First-principles data

1. intermetallic Ti6IrBi (space group Pm-3, no. 200): vdW-DF-cx theoretical energy band gap 0.00 eV
2. ordered Mg0.2Zn0.8S0.6Se0.4 (space group Imm2, no. 44): HSE06 hybrid DFT theoretical energy band gap 2.96 eV
3. ScSnIO6 (space group P312, no. 149): HSE06 hybrid DFT theoretical energy band gap 2.20 eV
4. chromium iron gold nitride CrFe2AuN (space group P4/mmm, no. 123): LAK theoretical energy band gap 0.00 eV
5. RbAuSe (space group Cmcm), +2% biaxial strain in the (001) plane: GW (G0W0 from PBE) theoretical energy band gap 2.80 eV
6. intermetallic LuAu2 (space group P6/mmm, no. 191): r²SCAN+D4 theoretical energy band gap 0.00 eV
7. thallium lead molybdenum oxide Tl2PbMo2O8 (space group R-3m, no. 166): HSE06 hybrid DFT theoretical energy band gap 4.29 eV
8. cubic sodium tantalate (space group Pm-3m, no. 221): HSE06@PBE theoretical energy band gap 4.09 eV; vs experimental value: NaTaO3 (orthorhombic, Pnma): band gap 4.1 eV (direct)
9. GeI3 (space group R-3, no. 148): HSE06+D3 theoretical energy band gap 2.89 eV
10. GaS (gallium(II) sulfide) (space group R-3m, no. 166), -1% biaxial strain in the (10-10) plane: HSE06+D3 theoretical energy band gap 2.49 eV; vs experimental value: GaS (3-layer polytype, R-3m): band gap 2.55 eV (film, room-temperature photoluminescence)
11. Ba3NiO4 (space group R-3c), +1% biaxial strain in the (0001) plane: HLE16 theoretical energy band gap 0.86 eV
12. CsYCdCl6 (space group P312): r²SCAN0 theoretical energy band gap 6.69 eV
13. PbZn2SeTe2 (space group P3m1, no. 156): HSE06 hybrid DFT theoretical energy band gap 1.09 eV
14. VCoNiSi3 (space group R3m), +2.25% uniaxial strain along [1-100], other dimensions held: HSE06 hybrid DFT theoretical energy band gap 0.25 eV
15. In6WO12 (space group R-3), +1.5% biaxial strain in the (11-20) plane, other dimensions held: CAM-B3LYP theoretical energy band gap 6.47 eV
16. MgHg4S5 (space group P3m1), -3% uniaxial strain along [1-100]: HSE06 hybrid DFT theoretical energy band gap 0.68 eV